formula	symmetry	case	theory	remark	result	experimental value
In3AsSb2	I-4m2	-	PBE+D3	-	compression modulus 44 GPa	-
La2Ag3Cu3Al4	Amm2	uniaxially strained by +0.8% along [010]	GGA-PBE	-	cell volume per atom 19 Å3/atom	-
WMo	Ama2	(010)-plane biaxial strain: +1.6%	r²SCAN	-	N(E) within ~0.2 eV of EF 0.380 states/eV per atom; energy difference ΔE with respect to the unstrained lattice 11.71 meV/atom; avg. in-plane stress (+ = tension) 7.291 GPa	-
LaIrP	I41md	-1.5% biaxial strain in the (110) plane	r²SCAN	without LO-TO splitting	highest optical phonon frequency at Γ 348 cm-1	-
NiZnInSb	P3m1	(0001)-plane biaxial strain: +0.5%	GGA-PBE	-	calculated energy gap 0.0 eV	-
La2NiSiO6	P4/mmm	-	GGA-PBEsol	not the ground state	cell length a 3.736 Å; unit-cell edge length c 7.708 Å; crystal density 7.108 g/cc; mean nearest-neighbour (NN) spacing 1.969 Å	-
NbTi3O8	C2/m	-	GGA-PBEsol	-	crystal density 4.709 g/cc; mean nearest-neighbour (NN) spacing 1.967 Å; cell length a 9.312 Å; unit-cell edge length b 5.929 Å; unit-cell edge length c 4.656 Å; conventional unit cell angle β 90.43 deg	-
Mg3SnO4	Cmmm	-	GGA-PBE	-	cell volume per atom 12 Å3/atom	-
AlB6N7	Fmm2	-	GFN1-xTB (tight binding)	-	cell volume per atom 10 Å3/atom	-
LiYPCl	R3m	(0001)-plane biaxial strain: +2.25%	r²SCAN+rVV10	-	CBM effective mass 0.86 m₀	-
MgFeO2	Pmmm	(001)-plane biaxial strain: +1%	r²SCAN	doubtful: the run may have ended in a false, metastable or unconverged electronic or spin state	calculated energy gap 0.0 eV	-
Mg2CdCaSe4	Cm	+2% biaxial strain in the (001) plane	GGA-PBEsol	-	hole effective mass (harmonic mean over directions) 0.708 m₀; energy difference ΔE with respect to the unstrained lattice 3.177 meV/atom; avg. in-plane stress (+ = tension) 0.911 GPa	-
Ba3SeTe2	P-6m2	-	GGA-PBEsol	-	G_Hill 17.18 GPa; aggregate Young's modulus Y (VRH) 43.93 GPa; second-order elastic constant C11 50.05 GPa; second-order elastic constant C12 23.56 GPa; second-order elastic constant C13 21.72 GPa	-
KAuH2O2	Pm	-	GGA-PBEsol	-	E_f -0.8 eV/atom	-
ZrSi2N4	Pm	-	GGA-PBEsol	-	cell volume per atom 12 Å3/atom	-
zinc-blende AlN	-	(001)-plane biaxial strain: -1.6%	r²SCAN	-	wavenumber of the lowest-lying optical phonon at the Brillouin zone centre (negative if imaginary) 672.4 cm-1; mean high-frequency relative permittivity 4.237	unstrained AlN (zinc blende, F-43m): electronic permittivity = 4.2
rosiaite-type PbSb2O6	-	P = 1.5 GPa	GGA-PBE	-	cell volume per atom 15 Å3/atom	PbSb2O6 (P-31m) at ambient pressure: volume = 14.54 Å³/atom (diffraction)
Au2O3	Fdd2	P = 2 GPa	GGA-PBE	-	cell volume per atom 14 Å3/atom	Au2O3 (Fdd2) at ambient pressure: volume = 12.95 Å³/atom (diffraction)
PbSnAs2	R3m	on the lattice of PbGeAs2	PBE+D3(BJ)	-	mean nearest-neighbour (NN) spacing 2.629 Å; mean distance between the tin site and the 4 closest atoms 2.611 Å	-
Sn2PbSi5	Cmm2	-	WC	-	N(E) within ~0.2 eV of EF 0.093 states/eV per atom	-
NaZn2	P6/mmm	-	revPBE	-	compression modulus 37 GPa	-
FeB-type TiSi	-	-	WC	-	N(E) within ~0.2 eV of EF 0.313 states/eV per atom	-
TiSiC2	P63mc	-	GGA-PBEsol	-	cell volume per atom 12 Å3/atom	-
NbTi3Si4	Pmmm	(001)-plane biaxial strain: +0.5%	GGA-PBEsol	-	cell volume per atom 15 Å3/atom	-
rock-salt TiN	-	-	PET-MAD-S 1.6 (machine-learned potential)	without LO-TO splitting	highest optical phonon frequency at Γ 535 cm-1	-
GeSi2O6	C2	+2% uniaxial deformation along [001], cell otherwise fixed	HSE06@PBE	-	calculated minimum direct band gap 6.807 eV	-
tetra-auricupride (AuCu)	-	(001)-plane biaxial strain: +1%, cell clamped out of plane	EAM (force field)	-	wavenumber of the lowest-lying optical phonon at the Brillouin zone centre (negative if imaginary) 141.1 cm-1	-
VOCl	-	nanosheet, +2% in-plane biaxial strain	r²SCAN+rVV10	-	maximum site-projected spin moment 1.880 μ_B	-
Pd2GeSi	P21/m	uniaxially strained by +0.75% along [010]	GGA-PBE	-	calculated energy gap 0.0 eV	-
TaSbO5	I4mm	-	DFT-LDA	doubtful	hole effective mass (harmonic mean over directions) 1.464 m₀	-
In7Te10	R32	-2.4% biaxial strain in the (11-20) plane	PET-MAD-S 1.6 (machine-learned potential)	-	energy difference ΔE with respect to the unstrained lattice 5.440 meV/atom; avg. in-plane stress (+ = tension) -1.007 GPa	-
β-SrSi2	I41/amd	-	MS2	-	calculated energy gap 0.0 eV	SrSi2 (P4332): band gap = 0.04 eV (polycrystal, electrical transport)